Computed values

Crystal & Space group & System & Theory & Remark & Result & experimental value \\
\hline
rock-salt BaS & - & +2% biaxial strain in (001), no Poisson relaxation & DFT-PBEsol & - & harmonic mean of the directional hole effective masses 0.545 m_e; E$_{strain}$ 8.177 meV per atom; average in-plane stress (σ$_{xx}$ + σ$_{yy}$)/2 (tensile > 0) 2.131 GPa & - \\
alpha-Zr$_2$N$_2$S & - & biaxially strained by +1% in the (0001) plane & DFT-PBEsol & - & bulk modulus K 160 GPa & - \\
YScGa$_2$N$_4$ & P4mm & using the YScIn$_2$N$_4$ cell parameters & DFT-PBEsol & doubtful: the gap is so narrow that the bands may be inverted & harmonic mean of the directional hole effective masses 0.257 m_e & - \\
cubic perovskite CsHgF$_3$ & - & - & DFT-r2SCAN & - & CBM effective mass 0.35 m_e & - \\
zinc-blende Si$_{0.5}$Ge$_{0.5}$ & F-43m & - & PET-OMat-S (machine-learned potential) & - & cell volume per atom 22.0 Å^3/atom & - \\
K8Te3Se & Pm-3m & - & PET-OMAD-S (machine-learned potential) & - & cell volume per atom 42.2 Å^3/atom & - \\
fcc Ca & Fm-3m & biaxially strained by +1% in the (111) plane & PET-OMat-S (machine-learned potential) & - & E$_{strain}$ 1.040 meV per atom; average in-plane stress (σ$_{xx}$ + σ$_{yy}$)/2 (tensile > 0) 0.385 GPa & - \\
ordered Mg$_{0.5}$Zn$_{0.5}$O & P3m1 & uniaxial [0001] strain of +1.5% & DFT-PBEsol & - & theoretical electronic band gap 1.66 eV & Mg0.5Zn0.5O (alloy): band gap = 4.5 eV (film) \\
LuTl$_3$ & Pm-3m & - & WC & doubtful & mean density of states in a window of roughly ±0.2 eV centred on E$_F$ 0.436 states/eV per atom; mean magnitude of the group velocity on the Fermi surface 7.492 10⁵ m/s & - \\
TiN & - & uniaxial [110] strain of -1.2% & DFT-r2SCAN & - & theoretical electronic band gap 0.00 eV & unstrained TiN (rock-salt (B1), Fm-3m): band gap = 0 eV (a metal, no gap) \\
WGeSi & P4/nmm & - & DFT-PBE & - & theoretical electronic band gap 0.00 eV & - \\
vacancy-ordered double perovskite Cs2SnCl6 & Fm-3m & +1% biaxial strain in the (001) plane & DFT-r2SCAN & doubtful & harmonic mean of the directional hole effective masses 1.902 m_e & - \\
NbRe$_2$ & I4/mmm & - & DFT-r2SCAN & - & cell volume per atom 15.8 Å^3/atom & - \\
alpha-AlH$_3$ & - & biaxially strained by -1% in the (10-10) plane & DFT-PBEsol & - & theoretical lowest direct bandgap 2.738 eV & unstrained AlH3 (R-3c): optical gap = 3.72 eV (powder, UV-vis diffuse reflectance absorption edge) \\
half-Heusler LiMgP & F-43m & - & rSCAN & - & theoretical electronic band gap 1.88 eV & optical gap = 2.43 eV (taken as a direct gap, at an unstated temperature) \\
half-Heusler HfPtGe & F-43m & +2% biaxial strain in the (110) plane, other dimensions held & MACE-MPA-0 (machine-learned potential) & - & E$_{strain}$ 16.63 meV per atom; average in-plane stress (σ$_{xx}$ + σ$_{yy}$)/2 (tensile > 0) 6.438 GPa & - \\